compound, space group, case, experiment, theory, remark, ω_max(Γ) [1/cm]
tetragonal Ba₂S₂Se₂Zr, "I4/mmm, #139", -, -, GGA-PBEsol, without LO-TO splitting, 359
monoclinic Al₂AsBi₃GaIn, "Pm, #6", -, -, r²SCAN, without LO-TO splitting, 308
monoclinic MgPb₂Se₄Sn, "P2/m, #10", under uniaxial strain of +0.75% in the [010] direction, -, CHGNet 0.3.0 (machine-learned potential), without LO-TO splitting, 129
tetragonal BeTe₂Zn, "P4̄m2, #115", under uniaxial strain of +1.6% in the [110] direction, -, GGA-PBEsol, without LO-TO splitting, 466
Ti3TaC, Pm-3m, -, -, MACE-MPA-0 (machine-learned potential), without LO-TO splitting, 459
CdCN2, R-3m, -, -, GGA-PBEsol, without LO-TO splitting, 2042
orthorhombic lanthanum tantalate, -, biaxially strained by -1.2% in the (010) plane, "unstrained LaTaO4 (P21/c): highest zone-centre phonon 832 cm⁻¹ (polycrystal, 97.5% dense, infrared reflectivity fit)", r²SCAN, without LO-TO splitting, 835
LiCd2GaO4, I-42m, -, -, HSE06, without LO-TO splitting, 641
cubic CoGeMn₂, "F4̄3m, #216", under +1.5% shear between [110] and [001], -, GGA-PBEsol, doubtful; without LO-TO splitting, 274
rhombohedral ordered Cd₀.₈Hg₀.₂Se₀.₂Te₀.₈, "R3m, #160", -, -, Stillinger-Weber (force field), without LO-TO splitting, 234
monoclinic AgAuS, "P2₁/m, #11", biaxially strained by +1% in the (100) plane, -, SevenNet-l3i5+D3(BJ) (machine-learned potential), without LO-TO splitting, 321
rhombohedral Ag₂In₄Ni, "R3̄m, #166", -, -, SevenNet-0 (machine-learned potential), without LO-TO splitting, 174
tetragonal CaHfN₂, "P4/nmm, #129", -, -, r²SCAN, without LO-TO splitting, 764
Heusler AlNbRu₂, -, biaxially strained by +0.5% in the (001) plane, -, GGA-PBEsol, without LO-TO splitting, 307
rhombohedral C₃Nb₂Zr₂, "R3m, #160", -, -, GGA-PBEsol, without LO-TO splitting, 658
rhombohedral RbSeTeY, "R3m, #160", -, -, GGA-PBEsol, without LO-TO splitting, 193
hexagonal Ag₂BaNi₃, "P6/mmm, #191", -, -, GGA-PBEsol, without LO-TO splitting, 247
cubic ordered GaSb₀.₇₅P₀.₂₅, "P4̄3m, #215", under uniaxial strain of -4.5% in the [111] direction, -, GGA-PBEsol, without LO-TO splitting, 332
trigonal Mn₂Sb₂Sr, "P3̄m1, #164", biaxially strained by -1% in the (0001) plane, -, HSE06, not the ground state; doubtful: it relaxed to a cell whose proportions differ from the given one's by over 8%; without LO-TO splitting, 179
SrLaAgSe3, Cmcm, -, -, MACE-MPA-0 (machine-learned potential), without LO-TO splitting, 166
tetragonal indium bismuthide (InBi), "P4/nmm, #129", -, -, LDA, without LO-TO splitting, 121
tetragonal magnesium germanium phosphide (MgGeP₂), "I4̄2d, #122", under uniaxial strain of +0.8% in the [001] direction, -, GGA-PBEsol, without LO-TO splitting, 380
orthorhombic BiCa₂Sb₂, "Immm, #71", -, -, MACE-MPA-0 (machine-learned potential), without LO-TO splitting, 154
HfPtGe2, P4/nmm, on the lattice of HfCoGe2, -, PET-OMat-S (machine-learned potential), without LO-TO splitting, 232